Crystal & Symmetry & System & Functional & Remark & Result & experiment \\
\hline
CrLaGe$_3$ & P6$_3$/mmc & -3% equibiaxial strain in (0001) & PBEsol & - & lattice strain perpendicular to the (0001) planes 1.684 % & - \\
Li$_3$AgSe$_2$ & R$\bar{3}$m & - & PBEsol & - & volume per atom 16.9 A^3/atom & - \\
Nb3ZrO8 & Cmmm & - & PBE & doubtful: the average over energy may be far from the value at the Fermi level itself, and can even change the other way & average DOS within approximately ±0.4 eV of the Fermi level 0.830 states/eV per atom & - \\
GaIn$_2$P$_3$ & Imm2 & - & PBEsol & - & cell parameter a 4.042 Å; lattice constant b 12.15 Å; cell parameter along the c axis 5.743 Å; crystallographic density D$_x$ 4.620 g/cm3; average nearest-neighbour interatomic distance 2.420 Å & - \\
B$_2$Nb$_2$SO$_7$ & Cm & -2% equibiaxial strain in (010) & PBEsol & - & theoretical lowest direct band-gap energy E$_{dir}$ 1.183 eV & - \\
VFe$_2$ScO$_6$ & Cmc2$_1$ & - & PBE+U & - & volume per atom 12.0 A^3/atom & - \\
SnNaP & P6$_3$mc & - & PBEsol & - & compression modulus 34 GPa & - \\
AlGa$_2$As$_3$ & P3m1 & - & PBEsol & - & lowest zone-centre optic mode frequency (negative when imaginary) 53.77 cm⁻¹ & - \\
Sr2SnTiO6 & Fm-3m & -1.2% uniaxial strain along [110] & rSCAN & - & theoretical lowest direct band-gap energy E$_{dir}$ 3.545 eV & - \\
ZrVTe8 & P422 & -1% uniaxial strain along [110] & PET-OMat-S (machine-learned potential) & - & volume per atom 30.8 A^3/atom & - \\
CO2 & Fd-3m & - & MACE-MPA-0+D3(BJ) (machine-learned potential) & - & compression modulus 296 GPa & CO2 (Pa-3): bulk modulus 8 GPa (from measured speeds of sound) \\
Hf$_4$S$_5$Se$_2$Te & Cm & - & PBE & doubtful: it includes the strain energy of another functional's geometry & formation energy from the elements -1.39 eV per atom & - \\
tungsten trisulphide & P6/mmm & - & PBE & - & average DOS within approximately ±0.4 eV of the Fermi level 0.511 states/eV per atom & - \\
VTiSiGe & Pmm2 & +2.4% equibiaxial strain in (001) & PBE & - & average DOS within approximately ±0.2 eV of the Fermi level 0.639 states/eV per atom; energy difference ΔE with respect to the unstrained lattice 13.75 meV atom⁻¹; direction-averaged in-plane stress σ$_{ip}$ (positive for tension) 6.237 GPa & - \\
In3BN4 & P3m1 & - & GW (G0W0 from PBE) & - & theoretical electronic band gap 0.50 eV & - \\
β-lithium aluminide & Fd$\bar{3}$m & at p = 5 GPa & LDA & - & volume per atom 14.1 A^3/atom & - \\
Ga$_2$InAs$_3$ & C222$_1$ & - & HSE06@PBE & - & theoretical lowest direct band-gap energy E$_{dir}$ 0.801 eV & - \\
Na2ZnS2 & Ibam & - & LDA & - & volume per atom 19.7 A^3/atom & - \\
PdMnSbBi & P3m1 & +1.5% equibiaxial strain in (0001) & PBEsol & - & average DOS within approximately ±0.4 eV of the Fermi level 0.633 states/eV per atom; maximum local spin moment 3.446 Bohr magnetons; energy difference ΔE with respect to the unstrained lattice 2.463 meV atom⁻¹; direction-averaged in-plane stress σ$_{ip}$ (positive for tension) 1.222 GPa & - \\
Gd2Au2GaP & P-6m2 & - & r2SCAN & doubtful & degree of spin polarisation around E$_F$ 49.35 % & - \\
ZnSmSi & P4/nmm & - & MACE-MPA-0 (machine-learned potential) & - & volume per atom 20.0 A^3/atom & - \\
rocksalt cobalt monoxide & - & - & PBEsol & not the ground state; without LO-TO splitting & highest Γ-point phonon frequency 189 cm⁻¹ & highest zone-centre phonon 335.2 cm⁻¹ (295 K, infrared reflectivity) \\
MoWSi$_4$ & P2 & +1% equibiaxial strain in (001) & PBEsol & - & energy difference ΔE with respect to the unstrained lattice 4.141 meV atom⁻¹; direction-averaged in-plane stress σ$_{ip}$ (positive for tension) 5.031 GPa & - \\
InSc$_2$PAs$_2$ & P$\bar{6}$m2 & - & PBE & - & average DOS within approximately ±0.2 eV of the Fermi level 0.253 states/eV per atom & - \\